Calculated properties

γ'-MoBi₂O₆ / revPBE (remark: it relaxed far from the starting structure) / electronic part of the relative permittivity (ε_el): 4.29
orthorhombic SiS₂ [No. 72] / LAK / average volume per atom: 25 Å³/atom [measured: volume = 24.65 Å³/atom (diffraction)]
tetragonal FeSe / r2SCANh (remark: in its own antiferromagnetic order) / net magnetic moment μ: 0.0 μ_B/atom
matlockite-type SrClF / r2SCANh / elastic modulus C33: 75.7 GPa / elastic modulus C44: 30.0 GPa / elastic modulus C66: 31.9 GPa [measured: C33 = 76.8 GPa (ultrasonic and Brillouin scattering), C44 = 28.7 GPa (ultrasonic and Brillouin scattering), C66 = 31.5 GPa (ultrasonic and Brillouin scattering)]
CaC2-type KO₂ / PBE0 / heat of formation: -0.8 eV per atom [measured: formation enthalpy = -0.9843 eV/atom (298.15 K, National Bureau of Standards evaluation of measured thermochemical data)]
paramelaconite (Cu₄O₃), using the r²SCAN-relaxed structure / LC-ωPBE / theoretical min. direct gap: 7.64 eV [measured: Cu4O3 (tetragonal paramelaconite, I41/amd): smallest direct gap = 1.65 eV (film, UV-vis transmittance and reflectance)]
pyrite-type NiS₂ [No. 205] / PBE / G (polycrystalline average): 50.4 GPa / polycrystalline elastic modulus E: 129 GPa / ν_iso: 0.274 / elastic modulus C11: 152 GPa / elastic modulus C12: 66.5 GPa / elastic modulus C13: 66.5 GPa
MoPt2-type Pt₂V [No. 71] / r2SCAN+D3 / average volume per atom: 14 Å³/atom [measured: volume = 14.39 Å³/atom (diffraction)]